Calculated properties

BeCd3Te4 (P-43m) by r2SCAN+rVV10 -> atomic volume 31.2 Å3/atom
Sr2O2F2 (C2/m) by r2SCAN+rVV10 -> atomic volume 14.8 Å3/atom
MnZnS2 (P3m1) by r2SCAN -> atomic volume 20.5 Å3/atom
Sn2ZnSr (Cmcm) by r2SCAN -> atomic volume 27.4 Å3/atom
CoZrSc2 (Pnma) by r2SCAN -> atomic volume 20.2 Å3/atom
CaLi2O2 (P-3m1) by r2SCAN+rVV10 -> atomic volume 10.3 Å3/atom
LuScB2O6 (R-3) by r2SCAN -> atomic volume 10.6 Å3/atom
PtK2As2 (Cmcm) by r2SCAN -> atomic volume 28.1 Å3/atom
InSiAs (Imm2) by r2SCAN+rVV10 -> atomic volume 25.1 Å3/atom
InV4Te8 (F-43m) by r2SCAN+rVV10 -> atomic volume 27.4 Å3/atom
CuBa2F6 (Cmce) by r2SCAN+U+rVV10 -> atomic volume 14.8 Å3/atom; vs expt.: volume = 15.09 Å³/atom (diffraction)
IrAl2O6 (P42/mnm) by r2SCAN -> atomic volume 9.5 Å3/atom